Within MACE-MPA-0 (machine-learned potential), tetragonal Ba2ZrTiO6 (barium zirconium titanium oxide) (P4/mmm, no. 123) (uniaxially strained by +0.75% along [110]) is found to have an E_strain of 0.573 meV per atom and a uniaxial normal stress (compression negative) of 1.714 GPa.

Within PET-OMat-S (machine-learned potential), cubic Mo3SiC4 (P-43m, no. 215) is found to have a volume per atom of 12.3 Å³/atom.

Within r2SCAN, orthorhombic intermetallic LaPd (Cmcm, no. 63) (constrained to the LaAu lattice) is found to have an average distance from each atom to its closest neighbor of 3.141 Å and an average Pd-site bond length (9 nearest neighbors) of 3.174 Å.

Within PBE, orthorhombic ordered Zr0.5Ti0.5Si2 (F222, no. 22) ((010) biaxial strain, ε = -1.6%) is found to have an average DOS within approximately ±0.2 eV of the Fermi level of 0.350 states/eV per atom, an E_strain of 10.35 meV per atom and a direction-averaged in-plane stress σ_ip (positive for tension) of -6.913 GPa.

Within SevenNet-l3i5 (machine-learned potential), hexagonal HfWN2 (hafnium tungsten nitride) (P-6m2, no. 187) ((10-10) biaxial strain, ε = +1%) is found to have a volume per atom of 11.4 Å³/atom.

Within MACE-MPA-0 (machine-learned potential), hexagonal Sc6VTe2 (scandium vanadium telluride) (P-62m, no. 189) is found to have a volume per atom of 22.5 Å³/atom.

orthorhombic ordered W0.5Mo0.5N (Pmm2, no. 25) (+4.5% equibiaxial strain in (010), other strain components zero) was studied in PBEsol (remark: doubtful: it includes the strain energy of another functional's geometry), where its E_strain equals 147.9 meV per atom.

Within PBE, an atomically thin sheet of MnI2 (manganese iodide) is found to have an average distance from each atom to its closest neighbor of 2.914 Å, a distance between the outermost atomic planes of 3.305 Å, an a of 4.158 Å and an average Mn-site bond length (4 nearest neighbors) of 2.914 Å.

α-Si3N4 (uniaxially strained by -2.4% along [0001]) was studied in PBEsol, where its theoretical bandgap energy equals 4.20 eV. As measured, unstrained Si3N4 (P31c) has an optical gap of 5.6 eV (powder, diffuse reflectance edge).

monoclinic LaLi2AlO4 (lanthanum lithium aluminum oxide) (C2/m, no. 12) (10 GPa) was studied in PBEsol, where its directionally averaged hole effective mass (harmonic mean) equals 1.318 m₀.

Within revPBE, rhombohedral intermetallic CuBi (R-3m, no. 166) (remark: doubtful: it includes the strain energy of another functional's geometry) is found to have a heat of formation of 0.27 eV per atom.

ZrTiO4 (C2/m) (-1.5% biaxial strain in the (001) plane) was studied in PBE, where its conduction-band effective mass equals 0.80 m₀.

Within Buckingham (force field), rutile TiO2 (P42/mnm) (-2% biaxial strain in the (001) plane) is found to have a volume per atom of 9.9 Å³/atom. Measurements on unstrained TiO2 (P42/mnm) find a volume of 10.41 Å³/atom (diffraction).

Within r²SCAN+rVV10, beta-SnSe (remark: doubtful) is found to have a theoretical direct band gap of 1.086 eV. Measurements on SnSe (orthorhombic layered Pmcn, Pnma) find a smallest direct gap of 1.05 eV (300 K, polarised white-light reflection/transmission).

Within MACE-MPA-0 (machine-learned potential), wurtzite GaN (P63mc, no. 186) is found to have a bulk modulus of 155 GPa. Experiment gives it a bulk modulus of 210 GPa (isotropic average of measured elastic constants).

orthorhombic Pb3ZrTi2O9 (lead zirconium titanium oxide) (Pmm2, no. 25) was studied in PBEsol, where its volume per atom equals 13.3 Å³/atom.

rhombohedral CuTiO2 (copper titanium oxide) (R-3m, no. 166) was studied in WC, where its average DOS within approximately ±0.2 eV of the Fermi level equals 0.561 states/eV per atom and its average v_F equals 3.045 10⁵ m/s.

Within PBE, ZrHf3O8 (Cm) is found to have a volume per atom of 14.8 Å³/atom.

hexagonal diamond Sn (P63/mmc, no. 194) was studied in LDA, where its volume per atom equals 33.8 Å³/atom. Measurements on Sn (I41/amd) find a volume of 27.05 Å³/atom (diffraction).

ScGaAs2O8 (P-4) was studied in r2SCAN, where its conduction-band effective mass equals 0.71 m₀.

Within LDA, Heusler Co2MnSi (Fm-3m) is found to have a volume per atom of 10.5 Å³/atom. Experiment gives it a volume of 11.09 Å³/atom (diffraction).

monoclinic ordered Sn0.75Ge0.25O (P21, no. 4) ((010) biaxial strain, ε = -3%) was studied in LDA, where its directionally averaged hole effective mass (harmonic mean) equals 1.562 m₀, its E_strain equals 10.23 meV per atom and its direction-averaged in-plane stress σ_ip (positive for tension) equals -3.460 GPa.

cubic Ba7CaSn8O24 (barium calcium tin oxide) (Pm-3m, no. 221) was studied in rigid-ion Morse (force field), where its minimum optical phonon frequency ω_min at the Γ point (imaginary modes negative) equals 36.12 cm^-1.

Within PBE, SnGe (P63mc) is found to have a volume per atom of 30.0 Å³/atom.